First-principles data

vdW-DF-cx run on orthorhombic B2Ru, -1% equibiaxial strain in (100) finished: volume = 9 Å³ per atom; vs experimental value: unstrained B2Ru (Pmmn): volume = 8.97 Å³/atom (diffraction)
DFT (LDA) run on Nb3W5 (C2) finished: density of states within about 0.2 eV of the Fermi level = 0.472 states/eV per atom
DFT-PBEsol run on AlIn3O4F4 (P3m1) finished: bulk modulus = 118 GPa
DFT (r2SCAN) run on K2SnZn2Te4 (C2/m) finished: formation energy = -0.7 eV per atom
DFT (LDA) run on Be3ZnSe4 (P-43m), at 2.5 GPa finished: theoretical smallest direct gap = 2.701 eV
DFT (r2SCAN) run on TaNbPt2Pd8 (C2/m), +3% uniaxial strain along [100] finished: lattice constant a = 8.106 Å, lattice constant b = 7.868 Å, lattice constant c = 6.136 Å, density = 13.62 g/cm³, mean distance to the nearest neighbour = 2.721 Å, shortest distance from Pt to its first shell of neighbours = 2.709 Å
DFT (LDA) run on LaMo2N6Y (Pm) finished: volume = 16 Å³ per atom
HSE12s run on GaPtZr4 (I422) finished: volume = 20 Å³ per atom